Simulation summary

Formula & Space group & Case & Theory & Remark & Heat of formation [eV per atom] & expt. \\
\hline
ZrWC$_{2}$ & P$\bar{6}$m2 & - & PET-OMAD-S (machine-learned potential) & - & -0.21 & - \\
lautite (CuAsS) & - & - & MACE-MPA-0 (machine-learned potential) & - & -0.18 & formation enthalpy = -64.3 kJ/mol (at 298 K, by electromotive force measurements) \\
InI & Cmcm & - & SCAN & doubtful: it includes the strain energy of another functional's geometry & -0.65 & formation enthalpy = -116.3 kJ/mol, or -0.6027 eV/atom (298 K) \\
Sr$_{6}$AlGaN$_{6}$ & P$\bar{6}$ & - & GGA-PBE & - & -0.70 & - \\
1T-TiSe$_{2}$ & - & freestanding sheet, 1 monolayer & LDA & - & -1.09 & - \\
Cd2Hg3ZnSe3Te3 & Cm & - & r²SCAN & - & -0.42 & - \\
CoPdSi$_{2}$ & P2$_{1}$ & - & GGA-PBE & - & -0.41 & - \\
chalcopyrite CuTlSe$_{2}$ & - & - & SCAN & doubtful: it includes the strain energy of another functional's geometry & -0.25 & formation enthalpy = -97.22 kJ/mol (298 K, EMF with liquid electrolyte) \\
hexagonal Ni$_{3}$Sn & - & - & PET-OMat-S (machine-learned potential) & - & -0.18 & formation enthalpy = -99.6 kJ/mol (LT, 298 K, nominal composition Ni0.74Sn0.26, tin solution calorimetry) \\
MgZn$_{4}$O$_{5}$ & Imm2 & - & GGA-PBEsol & - & -1.73 & - \\
HfTi2Nb3C6 & C2/m & - & MACE-MPA-0 (machine-learned potential) & - & -0.75 & - \\
CsRbTeBr$_{6}$ & F$\bar{4}$3m & - & GGA-PBEsol & - & -1.34 & - \\
BiSbTe$_{3}$ & P2$_{1}$/m & freestanding sheet, 1 monolayer & LDA & doubtful: it includes the strain energy of another functional's geometry & -0.09 & - \\
Lu$_{2}$MgS$_{4}$ thiospinel & - & - & SevenNet-l3i5 (machine-learned potential) & - & -1.90 & - \\
Mg6SiGe2 & Immm & - & SevenNet-0+D3(BJ) (machine-learned potential) & - & -0.23 & - \\
TiW & Cmmm & - & r²SCAN & - & 0.00 & - \\